At the HSE06 hybrid DFT level, Dion–Jacobson layered perovskite RbBiNb₂O₇ shows a computed min. direct gap of 4.15 eV, a computed Eg (with SOC) of 3.96 eV, a ρ_calc of 5.88 g cm⁻³ and an E_hull (compound itself excluded from the hull) of 4 meV atom⁻¹.

According to HSE06 hybrid DFT, calcium hexafluorotitanate (space group No. 225) has a computed min. direct gap of 7.06 eV.

At the HSE06 hybrid DFT level, holmium orthovanadate (space group No. 141) (remark: 4f levels left out) shows a computed min. direct gap of 4.48 eV. Experiment gives HoVO4 (I41/amd) a band gap of 3.79 eV (optical absorption).

According to HSE06 hybrid DFT, beta-hafnium oxide phosphate has a computed min. direct gap of 6.88 eV, a computed Eg (with SOC) of 6.71 eV, a ρ_calc of 5.49 g cm⁻³ and an E_hull (compound itself excluded from the hull) of 8 meV atom⁻¹.

At the HSE06 hybrid DFT level, scandium oxysulfide (space group No. 164) shows a computed min. direct gap of 3.93 eV.

At the HSE06 hybrid DFT level, Tl₂MgZrS₄ (space group No. 15) shows a computed min. direct gap of 1.59 eV.

At the HSE06 hybrid DFT level, LiHgB₃O₆ (space group No. 4) shows a computed min. direct gap of 5.31 eV, a computed Eg (with SOC) of 5.26 eV, a ρ_calc of 4.15 g cm⁻³ and an E_hull (compound itself excluded from the hull) of 53 meV atom⁻¹.

According to HSE06 hybrid DFT, cubic double perovskite Ba₂ScTaO₆ has a computed min. direct gap of 4.70 eV, a ρ_calc of 7.13 g cm⁻³ and an E_hull (compound itself excluded from the hull) of -88 meV atom⁻¹. Experimentally, it has a band gap of 4.66 eV (powder, diffuse reflectance).

According to HSE06 hybrid DFT, Cd2SbBF4 (space group P212121) has a computed min. direct gap of 2.75 eV.

According to HSE06 hybrid DFT, KCuTiS₃ (space group No. 63) has a computed min. direct gap of 0.59 eV.

According to HSE06 hybrid DFT, potassium metavanadate (space group No. 38) has a computed min. direct gap of 4.60 eV. When KVO3 (Pbcm) is measured, the band gap is 3.1 eV (powder, 295 K, diffuse reflectance).

According to HSE06 hybrid DFT, ZrSF₂ (space group No. 12) has a computed min. direct gap of 3.29 eV.

According to HSE06 hybrid DFT, LiAgCeCl6 (space group P312) has a computed min. direct gap of 2.06 eV.

According to HSE06 hybrid DFT, tungsten oxytetrachloride (space group No. 75) has a computed min. direct gap of 2.96 eV.

At the HSE06 hybrid DFT level, cesium hexafluorobismuthate (space group No. 148) shows a computed min. direct gap of 5.57 eV.

According to r2SCAN meta-GGA, LiB₂O₃F (space group No. 146) has a computed min. direct gap of 6.85 eV.

At the HSE06 hybrid DFT level, CuAlTe2 (space group I-42d) shows a computed min. direct gap of 2.20 eV and a computed Eg (with SOC) of 1.99 eV. Measurements on it find a band gap of 2.06 eV (approximate).

At the HSE06 hybrid DFT level, Ba₃NbAs₃Se (space group No. 62) shows a computed min. direct gap of 1.55 eV.

According to HSE06 hybrid DFT, bismuth chloride (space group No. 194) has a computed min. direct gap of 4.49 eV.

According to rev-vdW-DF2, YSeI (space group No. 59) has a computed min. direct gap of 2.08 eV.

At the HSE06 hybrid DFT level, magnesium metaborate (space group No. 4) shows a computed min. direct gap of 7.97 eV.

At the HSE06 hybrid DFT level, Cs3MgH5 (space group I4/mcm) shows a computed min. direct gap of 3.47 eV.

At the r2SCAN+rVV10 level, lithium hexafluoroarsenate (space group No. 148) shows a computed min. direct gap of 6.78 eV.

At the HSE06 hybrid DFT level, K₃PO₂S₂ (space group No. 36) shows a computed min. direct gap of 4.17 eV.

At the r2SCAN meta-GGA level, NaCoZnH₆ (space group No. 156) shows a computed min. direct gap of 2.64 eV.

According to HSE06 hybrid DFT, RbZrS₂F (space group No. 11) has a computed min. direct gap of 2.64 eV.

According to HSE06 hybrid DFT, LiGeSbTe₃ (space group No. 144) has a computed min. direct gap of 1.14 eV.

At the r2SCAN meta-GGA level, (H₃O)LiSO₄ (space group No. 1) shows a computed min. direct gap of 6.27 eV.

According to r2SCAN+rVV10, HfOBr (space group No. 129) has a computed min. direct gap of 0.81 eV.

According to HSE06 hybrid DFT, Zr₅Ti₉S₂₈ (space group No. 10) has a computed min. direct gap of 1.14 eV.

At the HSE06 hybrid DFT level, NaTl₂GaF₆ (space group No. 4) shows a computed min. direct gap of 4.81 eV.

According to HSE06 hybrid DFT, TlScTe2 (space group R-3m) has a computed min. direct gap of 1.08 eV.